Calculated properties

L12 TaRh$_3$ (Pm$\bar{3}$m) was studied in SevenNet-0 (machine-learned potential) (remark: without LO-TO splitting), where its highest Γ-point phonon frequency equals 142 cm⁻¹.
Within PBE, orthorhombic SrAl$_2$HfO$_6$ (Imm2) ((100) in-plane biaxial strain of +1%) is found to have a unit cell dimension a of 5.346 Å, a unit cell dimension b of 7.584 Å, a unit cell dimension c of 5.302 Å, a ρ$_{calc}$ of 6.428 g/cm3, a mean nearest-neighbour distance of 1.976 Å and a min. Al–1NN distance of 1.861 Å.
trigonal InGaAlP$_3$ (P3m1) was studied in PBEsol, where its isotropic aggregate V$_S$ equals 3.291 km/s and its elastic Debye temperature θ$_D$ equals 389.8 K.
Within PBE, CoNiCu (P3m1) (-3% uniaxial strain along [1-100]) is found to have a magnetic moment per atom of 0.72 μB/atom.
Within LDA, rutile WO2 (P42/mnm) (remark: doubtful) is found to have a DOS within ~0.2 eV of E$_F$ of 0.265 states/eV per atom.
Within rigid-ion Morse (force field), orthorhombic SrTiO$_3$ (strontium titanate) (Imma) (-1% uniaxial strain parallel to [100]) (remark: doubtful) is found to have a volume of 12.0 Å^3/atom. Experimentally, unstrained SrTiO3 (Pm-3m) has a volume of 11.85 Å³/atom (diffraction).
Within PW91, rhombohedral Cs$_4$CrPtF$_{12}$ (R$\bar{3}$m) is found to have a magnetic moment per atom of 0.11 μB/atom.
hexagonal AlTiGeN (P$\bar{6}$m2) ((0001) in-plane biaxial strain of -3%) was studied in rev-vdW-DF2, where its energy difference ΔE with respect to the unstrained lattice equals 20.46 meV/atom and its direction-averaged in-plane stress σ$_{ip}$ (positive for tension) equals -6.870 GPa.